Sn7Ti6O26 (No. 15) was studied in DFT (r2SCAN), where its G-modulus equals 90 GPa and its elastic modulus (E) equals 235 GPa.

SrLiAsO4 (No. 159) was studied in DFT (r2SCAN), where its heat of formation equals -2.34 eV/atom.

Within DFT (r2SCAN), CoSrN (No. 123) is found to have a compression modulus of 91 GPa.

ordered Zr0.75Ti0.25O2 (No. 14) was studied in r2SCAN+rVV10, where its crystallographic density Dx equals 5.48 g cm⁻³ and its E_coh equals 7.47 eV/atom.

Experiment gives ZrSi2 (Cmcm) a volume of 16.71 Å³/atom (diffraction). ZrSi2 (Cmcm) was studied in DFT (r2SCAN), where its atomic volume equals 16.8 Å^3/atom.

Within r2SCAN+rVV10, tetragonal GeS2 (I-42d) is found to have a net magnetization of 0.00 μB/atom.

Within DFT (r2SCAN), AlMgLiP2 (No. 82) is found to have a static dielectric constant κ of 10.5.

Cd2AsI (No. 51) was studied in HSE06+D3, where its theoretical Eg equals 1.85 eV.

HfTaAl6 (P4/mmm) (spin-orbit: if heavy) was studied in Ziman's formula (on r2SCAN's electron-phonon coupling, with PBEsol's spin-orbit correction), where its r2SCAN phonon-limited temperature coefficient of resistivity α at 300 K with any correction for spin-orbit coupling equals 0.399 % per K.

A (0001)-oriented surface of BeScSi (No. 194) was studied in DFT (r2SCAN), where its surface formation energy equals 1.99 J/m^2.

Within AMSET without the carriers' screening of phonons (r2SCAN's bands fitted to HSE06's, with spin-orbit coupling), ZnSb2 (No. 14) (temperature: 600, bands: hse06, carriers: holes, doping: 19) is found to have a polar optical phonon scattering rate of holes in the pure crystal at 600 K of 16.5 per ps and a S (AMSET, p = 10¹⁹ cm⁻³, T = 600 K) of 326 uV/K.

Within r2SCAN+U, CrYGeO5 (No. 55) is found to have a phonon mean free path at 50% cumulative lattice thermal conductivity at 600 K (BTE, r2SCAN+U) of 20.8 nm and a r2SCAN+U BTE 4ph share of heat-carrying phonon scattering at T = 600 K of 9.0 %.